Simulation summary

Calculations on CaCuNiP2 (I-4m2) with PBE yield a calculated band gap of 0.0 eV.
With AM05, we obtain for paraelectric LiNbO3 (biaxially strained by -0.5% in the (0001) plane) a calculated band gap of 2.4 eV. Experiment gives unstrained LiNbO3 (R3c) an optical gap of 3.85 eV (optical absorption).
With PBE0@PBE, we obtain for pyrite-type SnO2 (biaxially strained by +1% in the (111) plane) a calculated band gap of 2.4 eV. Experimentally, unstrained SnO2 (phase not stated) has a band gap of 3.5 eV (before swift heavy ion irradiation).
With PBE, we obtain for an isolated sheet of GaN a calculated band gap of 2.2 eV.